DFT results

## In2GaSe3 in P1, No. 1
PET-MAD-S 1.6+D3(BJ) (machine-learned potential) results
formation energy: -0.67 eV/atom

## alpha-Zr in P63/mmc, No. 194, (11-20) face, 6.5 Å thick layer
r²SCAN results
remark: doubtful: it includes the strain energy of another functional's geometry
surface energy: 1.77 J/m2
experiment: Zr (α (hcp), P63/mmc): mean surface energy = 1.9 J/m²

## Sn4S6TeSe in R3m, No. 160
WC results
remark: doubtful: it includes the strain energy of another functional's geometry
energy of mixing from Sn2S3Se and Sn2S3Te in the R-3m structure: 3.313 meV/atom

## Hf5ScFeSb2 in Amm2, No. 38
GGA-PBEsol results
density of states within about 0.4 eV of the Fermi level: 0.769 states/eV per atom
energy of mixing from Sc6FeSb2 and Hf6FeSb2 in the P-62m structure: 33.91 meV/atom

## HfZrS3Te in P3m1, No. 156, sulfur-site arsenic (As(S)) (site 3 of 3), x_As = 16.7%
LDA results
density of states within about 0.4 eV of the Fermi level: 0.327 states/eV per atom

## ScInAlN3 in P3m1, No. 156, (11-20) face, 4.7 Å thick layer
PET-OMAD-S (machine-learned potential) results
surface energy: 2.37 J/m2

## PtSeTe in P3m1, No. 156, platinum-site antimony (Sb(Pt)), x_Sb = 25%
GGA-PBE results
density of states within about 0.4 eV of the Fermi level: 0.389 states/eV per atom

## SnSSe in Cm, No. 8, 2D form, 2 monolayers
PBE+D3 results
theoretical band gap: 0.80 eV
experiment: SnSSe (alloy, P-3m1): band gap = 1.59 eV (nanostructure, diffuse reflectance)

## fcc Ag, (111) face, 11.7 Å thick layer
GGA-PBEsol results
density of states within about 0.2 eV of the Fermi level: 0.277 states/eV per atom

## PtNiGeSi in Pmc21, (010) surface, 11.8 Å film
GGA-PBEsol results
surface energy: 1.99 J/m2

## TaSnS3Se in Pm, No. 6, 2D form, 1 ML
r2SCAN+D3(BJ) results
mean distance to the nearest neighbour: 2.488 Å
height between the outermost atoms: 2.969 Å
lattice constant a: 3.595 Å
lattice constant b: 6.524 Å

## LiBO2 in I-42d, (110) surface, 8.9 Å film
GGA-PBE results
theoretical band gap: 5.50 eV
experiment: bulk LiBO2 (P21/c): optical gap = 7.56 eV (vacuum-UV transmission cutoff)

## SbGaSe2Te in R3m, No. 160, antimony-site bismuth (Bi(Sb)), substituted fraction x = 1/7
PBE+D3(BJ) results
density of states within about 0.4 eV of the Fermi level: 0.186 states/eV per atom

## romarchite (SnO)
MACE-MPA-0 (machine-learned potential) results
remark: doubtful: it includes the strain energy of another functional's geometry
formation energy: -1.40 eV/atom
experiment: formation enthalpy = -280.7 kJ/mol (298 K)

## TiSi, film with its surfaces parallel to the (010) planes, thickness ≈ 13 Å, Zr substituted for the outermost Ti
GGA-PBE results
mean distance to the nearest neighbour: 2.642 Å
height between the outermost atoms: 11.13 Å
distance from a replaced site to the nearest atom of the rest of the film: 2.657 Å

## HfTi7Si8 in Pm, No. 6, titanium-site niobium (Nb(Ti)) (site 7 of 7), substituted fraction x = 1/14
r2SCAN+D3(BJ) results
remark: doubtful: it includes the strain energy of another functional's geometry
substitution energy: 0.24 eV

## TiSnS4 in Imma, No. 74, (110) face, 5.1 Å thick layer
GGA-PBE results
ionization potential: 6.05 eV

## Ti4C3N in Pm-3m, No. 221
AM05 results
volume: 9.7 Å³/atom

## PbO in P4/nmm, sheet, 4 layers
rVV10 results
electron affinity: 2.95 eV

## L10 MnGa in P4/mmm, No. 123
LDA results
magnetic moment: 1.29 μB/atom

## Ti2MnOs in Fm-3m
GGA-PBEsol results
magnetic moment: 0.15 μB/atom

## Sr3AlAs3 in Cmce, Hg substituting for Al, 1 in 4
r²SCAN results
lattice constant a: 19.42 Å
lattice constant b: 6.583 Å
lattice constant c: 12.82 Å
mean distance from the doped site to its 4 nearest neighbours: 2.698 Å
change in volume per atom: 1.402 %

## 4H-SiC, neutral native carbon interstitial (C(i)), supercell of 32 atoms, under carbon-rich conditions
optB86b-vdW results
remark: doubtful: it includes the strain energy of another functional's geometry
formation energy: 6.58 eV

## Hf3SSe5 in Cm, No. 8, 2D form, 1 ML
r2SCAN+D3(BJ) results
mean distance to the nearest neighbour: 2.624 Å
height between the outermost atoms: 3.161 Å
lattice constant a: 3.743 Å
lattice constant b: 19.41 Å